Simulation summary

2H-tungsten(IV) telluride in P63/mmc, Zn at the W position, substituted fraction x = 1/8 / r²SCAN+rVV10 (remark: doubtful) / total spin moment per cell: 2 μB
YLuS3 (110) in Cmcm, 7.1 Å slab / r²SCAN+rVV10 / CBM depth below vacuum: 4.09 eV
ScCo (110) in Pm-3m, 6.5 Å slab / PBEsol (remark: doubtful) / surface energy per unit area: 2.00 J/m²
Fe5Co3PdNi in P4mm / HSE06 / calculated band gap Eg: 0.00 eV
PtCoGe, (010) film, about 9 Å thick (on the ordered crystal's own axes), with Ni for the outermost Co / HISS / calculated band gap Eg: 0.00 eV
zinc-blende ZnSe in F-43m, P substituting for Zn, 1 in 16 / r²SCAN / total spin moment per cell: 0.990 μB / maximum site-projected spin moment: 0.429 μB
ZrIrP in P31m / HSEsol / density of states N(E) averaged over approximately EF ± 0.4 eV: 0.431 states/eV per atom
ZrV7C4S4 in C2/m, close pair / MACE-MPA-0 (machine-learned potential) / pair interaction energy E_int (negative values indicate attraction): -0.201 eV
HfZrS2Te2 in C2/m, sheet, 2 layers / rVV10 / work function φ: 5.14 eV
In2SiS3 in P-1 / rVV10 / harmonic mean of the directional hole effective masses: 0.553 m_e / Hill-averaged shear modulus GH: 7.19 GPa / Young's modulus (Voigt–Reuss–Hill average): 19.24 GPa / VRH Poisson's ratio: 0.338
CoPdNi2 (11-20) in P-6m2, 5.1 Å slab / r²SCAN / density of states N(E) averaged over approximately EF ± 0.2 eV: 0.860 states/eV per atom / degree of spin polarisation around EF: -57.44 % / maximum site-projected spin moment: 2.115 μB
Ag3Sn in P63/mmc / r²SCAN / volume per atom: 18.9 Å³ per atom; vs measured: Ag3Sn (Pmmn): volume = 18.49 Å³/atom (diffraction)
Ti3Cu3O in Fd-3m, In substituting for Cu (12-fold site), 1 in 12 / MS-B86bl (remark: doubtful: the average over energy may be far from the value at the Fermi level itself, and can even change the other way) / density of states N(E) averaged over approximately EF ± 0.4 eV: 0.846 states/eV per atom
Li2MgTiO4 (100) in I-4m2, 4.0 Å slab / PBEsol / surface energy per unit area: 0.66 J/m²
MoIn2SbO8 in Cmmm, neutral O vacancy (next to 1 In, 1 Mo and 1 Sb), 24-atom simulation cell / r²SCAN (remark: not the ground state; doubtful) / average nearest-neighbor outward relaxation at the defect site: 0.011 Å / largest atomic shift in the host crystal: 0.383 Å
SnGeSi6 in Amm2, C at the Ge position, substituted fraction x = 1/4 / r²SCAN+rVV10 / substitution energy: 1.89 eV